Calculated properties

When monazite-(Nd) (NdPO4) is calculated with DFT (LDA) (remark: 4f levels left out), the calculated band gap is 5.83 eV.
As measured, SrSe (Fm-3m) has a band gap of 3.81 eV (NaCl type, single crystal, 2 K, indirect, X conduction band to Gamma valence band). We ran an optimally tuned hybrid with spin-orbit coupling on rock-salt SrSe (Fm-3m) (geometry: r2SCAN-rVV10) and found that its calculated band gap is 3.78 eV.
We ran HSE06 with spin-orbit coupling on tetragonal PbTiO3 (P4mm) (on the r2SCAN structure) and found that its calculated band gap is 3.04 eV.
Measurements on AlP (F-43m) find a zone-centre TO phonon of 440 cm⁻¹ (300 K). We ran revPBE+D3 on zinc-blende AlP (F-43m) and found that its TO phonon at Γ is 453 cm⁻¹.
As measured, CsCl (Pm-3m) has a formation enthalpy of -443.04 kJ/mol (298 K). When alpha-CsCl (Pm-3m) is calculated with PBE+D3, the formation energy is -2.11 eV/atom.
When the vanadium oxide V6O13 (C2/m) is calculated with HSEsol, the net magnetic moment is 0.21 μB/atom.
When the titanium bromide TiBr2 (P-3m1) is calculated with BLYP (remark: it relaxed far from the starting structure), the volume is 54.6 Å³/atom.
When VMoO5 (P4/n) is measured, a = 6.608, c = 4.265 Å. When the vanadium molybdenum oxide VMoO5 (P4/n) is calculated with vdW-DF3-opt2, the lattice constant a is 6.595 Å and the lattice constant c is 4.297 Å.
As measured, SiP2O7 (P21/c) has a volume of 10.88 Å³/atom (diffraction). We ran r2SCAN0 on SiP2O7 (Pa-3) and found that its volume is 11.1 Å³/atom.
Measurements on NaBePO4 (P21/c) find a volume of 10.74 Å³/atom (diffraction). We ran r2SCANh on beryllonite (NaBePO4) and found that its volume is 10.6 Å³/atom.
We ran RPBE on Ba5Nb4O15 (P-3m1) and found that its formation energy is -2.75 eV/atom.
As measured, Cs (Im-3m) has a volume of 110.45 Å³/atom (5 K, diffraction). When Cs (Im-3m) is calculated with BEEF-vdW, the volume is 122.7 Å³/atom.